We ran r2SCAN meta-GGA on the neutral C vacancy (Vac_C) (site 1 of 6) in Ta3NbV2C6 (P3m1) (48-atom cell) and found that its mean outward relaxation of the nearest neighbours around the defect is 0.029 angstrom and its maximum atomic displacement in the host lattice is 0.077 angstrom. When the (10-10) surface of HfPdIn (P-62m) (6.6 Å film) is calculated with r2SCAN+SOC (remark: doubtful: it includes the strain energy of another functional's geometry), the surface energy σ is 1.80 J/m². When the neutral P vacancy (V_P) in Na2AgPO4 (I-42m) (32-atom cell, from the pure elements) is calculated with MS2 (remark: doubtful: it includes the strain energy of another functional's geometry), the ΔEf is 11.95 eV. We ran HSE06 hybrid DFT on a Zr-on-La substitution (Zr_La) (site 1 of 2) in CaLa5S8 (I-4) (1 in 10) and found that its electronic density of states near the Fermi level (within about 0.4 eV) is 0.166 states/eV per atom. We ran r2SCAN+SOC on Y4PtAu3 (Pmm2) and found that its electronic density of states near the Fermi level (within about 0.4 eV) is 0.609 states/eV per atom. When the (100) surface of Mg2IrSi2 (P4/mbm) (6.2 Å film) is calculated with r2SCAN meta-GGA, the electronic density of states near the Fermi level (within about 0.2 eV) is 0.439 states/eV per atom. We ran r2SCAN+D3(BJ) on the neutral Te vacancy (V_Te) in Ti3Te2 (I4/mmm) (45-atom cell, Ti-rich) and found that its ΔEf is 1.26 eV. We ran optB88-vdW on the (11-20) surface of ordered Sr0.375Ca0.625 (R-3m) (8.0 Å film) (remark: doubtful) and found that its electronic density of states near the Fermi level (within about 0.2 eV) is 1.295 states/eV per atom. When a neutral Ge antisite on the Si site (Ge_Si) (site 1 of 3) in GeSi3C (R-3m) (40-atom cell) is calculated with r2SCAN meta-GGA, the electronic density of states near the Fermi level (within about 0.4 eV) is 0.054 states/eV per atom. When LuPO4 (I41/a) is calculated with SevenNet-0+D3(BJ) (machine-learned potential), the volume per atom is 10.3 Å3/atom. Measurements on LuPO4 (I41/amd) find a volume of 11.40 Å³/atom (diffraction). We ran GGA-PBEsol on AlB3N4 (R3m) and found that its volume per atom is 7.0 Å3/atom. We ran DFT-LDA on the (100) surface of Tl5BiSe4 (C2/m) (8.4 Å film) and found that its E_vac − E_CBM is 4.04 eV.